Calculated properties

According to AM05, intermetallic Ir₁₀CoNi (I4/mmm, no. 139) has a calculated energy band gap of 0.00 eV.

At the evGW0@r2SCAN level, CsHO (Cmc2₁, no. 36) (+3% (001) biaxial strain) shows a calculated energy band gap of 6.36 eV.

At the HSE level, intermetallic PtMn (Pm3̄m, no. 221) (at the lattice parameters of NiMn) shows a calculated energy band gap of 0.00 eV. Experiment gives unstrained PtMn (P4/mmm) a band gap of 0 eV (metallic, no gap).

At the AM05 level, RuGa2 (Fddd) (at 9 GPa) (remark: doubtful: the gap is so narrow that the bands may be crossed or inverted) shows a calculated energy band gap of 0.14 eV. In the lab, RuGa2 (Fddd) at ambient pressure shows an optical gap of 0.85 eV (300 K, direct).

According to r²SCAN, intermetallic NbFe₄Au (F4̄3m, no. 216) has a calculated energy band gap of 0.00 eV.

According to HSE12s+SOC, Cs2K2OAt2 (I4/mmm) has a calculated energy band gap of 2.40 eV.

At the r2SCAN+D3(BJ) level, magnesium mercury zinc selenide (Mg₂HgZn₂Se₅) (R3m, no. 160) shows a calculated energy band gap of 1.08 eV.

According to M06-2X, α-LiIO₃ (-0.8% (0001) biaxial strain) has a calculated energy band gap of 8.33 eV. As measured, unstrained LiIO3 (P63) has a band gap of 4.0 eV (room-temperature experimental gap).